Calculated properties

Task: estimate the PET-MAD-S 1.6 (machine-learned potential) result for HgZnS2 [P3m1] (-1.6% uniaxial strain along [0001]).
Answer: volume per atom 22.5 A^3/atom

Q: What does GFN1-xTB (tight binding) give for In6P4AsSb [Cm]?
A: The volume per atom is 27.9 A^3/atom.

Q: What does PBE give for SnGeHf2O8 [Cmm2] (under an applied pressure of 2 GPa)?
A: The volume per atom is 11.9 A^3/atom.

Task: estimate the rev-vdW-DF2 result for HfTe2 [P-3m1].
Answer: volume per atom 29.8 A^3/atom

Task: estimate the MACE-MPA-0 (machine-learned potential) result for K2W3O9 [P-3m1] (-0.5% uniaxial strain along [11-20]).
Answer: volume per atom 13.5 A^3/atom

Q: What does MACE-MPA-0 (machine-learned potential) give for Pb2HfSnO6 [Pmm2]?
A: The volume per atom is 14.5 A^3/atom.

Task: estimate the PBEsol result for Sc3InN4 [P4/mmm].
Answer: volume per atom 11.5 A^3/atom

Q: What does PBEsol give for alpha-WO3 [P4/nmm] ((001) in-plane biaxial strain of +0.75%)?
A: The volume per atom is 14.1 A^3/atom.
In the lab, unstrained WO3 (P4/nmm) shows a volume of 13.83 Å³/atom (diffraction).

Task: estimate the PBEsol+U result for ZnInAlO4 [R3m].
Answer: volume per atom 11.2 A^3/atom

Q: What does WC give for Zr2V3Ni [R-3m]?
A: The volume per atom is 15.5 A^3/atom.

Task: estimate the PBE result for HgB2TiO6 [R-3] ((0001) in-plane biaxial strain of -1.5%).
Answer: volume per atom 10.8 A^3/atom

Q: What does WC give for Ba2TiPbO6 [P4/mmm]?
A: The volume per atom is 14.3 A^3/atom.

Q: What does PBEsol give for SbAuPdSn [P3m1]?
A: The volume per atom is 21.3 A^3/atom.

Q: What does PET-OMAD-S (machine-learned potential) give for ZrMoN2 [P3m1]?
A: The volume per atom is 10.9 A^3/atom.

Q: What does r²SCAN give for B5N3As2 [Imm2]?
A: The volume per atom is 8.7 A^3/atom.

Task: estimate the LDA result for Na3As [P63/mmc].
Answer: volume per atom 23.4 A^3/atom
Measurements on it find a volume of 25.17 Å³/atom (diffraction).